First-principles data

crystal	symmetry	system	method	remark	result	experiment
Cu2NiSn	R3m, No. 160	-	AM05	doubtful: it includes the strain energy of another functional's geometry	ΔEf -0.04 eV/atom	Cu2NiSn (alloy, Fm-3m): formation enthalpy = -56.39 kJ/mol (298 K, tin solution drop calorimetry)
Cu8Ru	I4/mmm, No. 139	-	LDA	-	calculated VBM–CBM gap 0.00 eV	-
Cu2Te	P21/c, No. 14	-	r²SCAN+D3(BJ)	-	Debye temperature derived from elastic moduli 234.1 K	Cu2Te (hexagonal, P6/mmm): Debye temperature = 220 K
Ru3Co	Imm2	-	LDA	-	net magnetization 0.07 μ_B/atom	-
Ni6BBi2	Fm-3m, No. 225	under uniaxial strain of +1% in the [110] direction	PET-OMAD-S (machine-learned potential)	-	E_strain -0.093 meV/atom; uniaxial stress σ (positive in tension) 0.282 GPa	-
Mg5Zr3	I4/mmm, No. 139	biaxial ε∥ = -4.5%, (001) plane	LAK	-	average DOS within approximately ±0.2 eV of the Fermi level 0.808 states/eV per atom	-
hexagonal U3O8	-	Amm2 starting geometry	HSE06	-	net magnetization 0.18 μ_B/atom	-
SrRuO3	P63mc, No. 186	5 GPa	vdW-DF3-opt2	-	average DOS within approximately ±0.2 eV of the Fermi level 0.676 states/eV per atom	-
LaY2RhPd2Sn3	Amm2, No. 38	-	mBEEF	-	average DOS within approximately ±0.2 eV of the Fermi level 0.492 states/eV per atom	-
BaSrTl4S4	P2/m, No. 10	-	LDA	-	average electron effective mass 0.43 m0	-
Ti3MoCu2	P-3m1, No. 164	-	MS-PBEl	-	average DOS within approximately ±0.2 eV of the Fermi level 1.065 states/eV per atom	-
Zr3Pt4As4	I-42m, No. 121	-	LDA	doubtful: the gap is so narrow that the bands may be inverted	average electron effective mass 0.10 m0	-
Y2Pt6Al	C2/m	-	LDA (VWN)	-	average DOS within approximately ±0.2 eV of the Fermi level 0.442 states/eV per atom	-
Mn2Rh3Sb	P-3m1, No. 164	biaxial ε∥ = -1.5%, (0001) plane	r2SCAN	-	average DOS within approximately ±0.2 eV of the Fermi level 0.267 states/eV per atom; spin polarization near EF 69.95 %; maximum spin magnetic moment on a single atom 4.000 Bohr magnetons; E_strain 7.917 meV/atom; direction-averaged in-plane stress σip (positive for tension) -5.653 GPa	-
Co5Ni	Cmmm, No. 65	under uniaxial strain of -0.8% in the [100] direction	PBEsol	-	volume 10.4 A^3/atom	-
PtCu6	R-3, No. 148	-	r2SCAN	-	average DOS within approximately ±0.2 eV of the Fermi level 0.295 states/eV per atom; G_VRH 55.43 GPa; Young's modulus (Voigt–Reuss–Hill average) 150.5 GPa; c11 274.0 GPa; c12 138.6 GPa; c13 117.8 GPa	-
C5H4N2O2	P21/m, No. 11	-	HSE06+D3	-	calculated Eg (direct) 4.429 eV	-
CSe2	P42/mnm	at 4 GPa	optB86b-vdW	doubtful	reciprocal of the direction-averaged inverse hole effective mass 0.513 m0	-
PbHg4S5	P3m1, No. 156	-	r2SCAN	doubtful: the gap is so narrow that the bands may be crossed or inverted	calculated Eg (direct) 0.085 eV	-
orthorhombic SiSe2	Ibam	+1.5% biaxial strain in the (001) plane	LDA	-	minimum optical phonon frequency ω_min at the Γ point (imaginary modes negative) 43.31 cm^-1	-
HfZr2Ru4Ge2Si2	Immm	-	HSE06	-	average DOS within approximately ±0.4 eV of the Fermi level 0.407 states/eV per atom	-
Sr2CaZr3O9	Pm, No. 6	-	LDA	doubtful: it includes the strain energy of another functional's geometry	ΔEf -3.87 eV/atom	-
YMn3Al3GaO12	R-3	spins parallel	HSE06	-	net magnetization 0.60 μ_B/atom	-
Cu12Zn3Sn	P4/mmm	at 4 GPa	r2SCAN	-	volume 12.2 A^3/atom	-